In the lab, AuCl3 (P21/c) shows a volume of 26.81 Å³/atom (diffraction). With r²SCAN+rVV10, we obtain for AuCl3 [P2_1/c, no. 14] a volume of 25.5 Å³/atom. With LDA, we obtain for Sb4SeS2 [R-3m, no. 166] an energy of formation of -0.19 eV/atom. With AM05, we obtain for Sr4Ga3Si [Pmm2, no. 25] (remark: doubtful: it includes the strain energy of another functional's geometry) an energy of formation of -0.40 eV/atom. Calculations on NbWMoSe6 [Cm, no. 8] (-1% biaxial strain in the (010) plane) with GFN1-xTB (tight binding) yield a density of states within about 0.2 eV of the Fermi level of 0.793 states/eV per atom. Calculations on Hg2CaGe [Fm-3m] with HSE06 yield a theoretical band gap of 0.00 eV. With HSE06, we obtain for delafossite AgAlO2 [R-3m, no. 166] a theoretical smallest direct gap of 4.196 eV and a median energy of the optical transitions of 6.886 eV. Calculations on In5P2Bi2Sb [C2] (-1.5% biaxial strain in the (001) plane) with SG4 yield an energy relative to the unstrained cell of 3.336 meV/atom and a mean in-plane stress, positive in tension of -1.140 GPa. Calculations on CClN [I4mm, no. 107] (at 6 GPa) with r²SCAN+rVV10 yield a theoretical band gap of 4.38 eV. Experimentally, unstrained YSi2 (alpha-ThSi2 type, I41/amd) has a = 4.04, c = 13.42 Å. Experimentally, unstrained YSi2 (tetragonal, I41/amd) has a density of 4.39 g/cm³ (theoretical density). Calculations on tetragonal YSi2 (-0.5% biaxial strain in the (110) plane) with r2SCAN yield a lattice constant a of 3.974 Å, a lattice constant c of 14.48 Å, a density of 4.213 g/cm³, a mean distance to the nearest neighbour of 2.573 Å, a shortest distance from Si to its first shell of neighbours of 2.339 Å and a longest distance from Si to its first shell of neighbours of 2.387 Å. With sX-LDA, we obtain for Ba2LuBiO6 [Fm-3m, no. 225] a theoretical smallest direct gap of 3.446 eV. With GW (G0W0 from HSE06), we obtain for Pb2SrCaSe4 [P2/m, no. 10] a theoretical smallest direct gap of 2.339 eV. With LDA, we obtain for Ag2ZnSnSe3Te [Cm] a volume of 26.7 Å³/atom. With TPSS, we obtain for ordered In0.4Al0.6P [R3m, no. 160] (-1% biaxial strain in the (0001) plane) a hole mass (harmonic mean over directions) of 0.331 m_e. With r²SCAN+D4, we obtain for RbMg4Sb3 [P4/mmm, no. 123] a theoretical band gap of 1.14 eV. With HSE06+D3, we obtain for C3BrN [P2_1/m, no. 11] (at 4 GPa) a volume of 15.6 Å³/atom. Calculations on RbTaP2O8 [C2/m] (+0.5% uniaxial strain along [001]) with DD-RSH-CAM yield a theoretical smallest direct gap of 7.408 eV. With PBE0, we obtain for Sn2H2Cl4 [P21/c] (+1% biaxial strain in the (001) plane) a theoretical smallest direct gap of 5.094 eV. With PBEsol, we obtain for ordered ScTe0.75Se0.25 [Cmmm, no. 65] (Imma order with 42% unlike pairs) a volume of 23.3 Å³/atom. Measurements on unstrained NaNbS2 (P63/mmc) find a volume of 17.81 Å³/atom (diffraction). Calculations on NaNbS2 [P-6m2, no. 187] (-3% biaxial strain in the (0001) plane) with PBEsol yield a volume of 16.8 Å³/atom. With PBEsol+D3(BJ), we obtain for Ga3AlP2As2 [Fmm2, no. 42] (+0.5% biaxial strain in the (100) plane) a theoretical band gap of 1.18 eV. Calculations on Hf2TiNi4Ge4 [Immm] (+1.6% uniaxial strain along [010]) with HSE06 yield a theoretical band gap of 0.00 eV. With r²SCAN+rVV10, we obtain for SiAsS3 [C2/m, no. 12] a hole mass (harmonic mean over directions) of 1.120 m_e and a median energy of the optical transitions of 4.455 eV. In experiments on ZnCu2GeSe4 (I-42m), the volume is 21.73 Å³/atom (diffraction). With LDA, we obtain for kesterite ZnCu2GeSe4 a volume of 20.8 Å³/atom. With r²SCAN+SOC, we obtain for In7Te [Fm-3m, no. 225] (+1.5% uniaxial strain along [110], other dimensions held) (remark: doubtful: the k-mesh, or the interpolation on it, may be too coarse) a density of states within about 0.2 eV of the Fermi level of 0.359 states/eV per atom.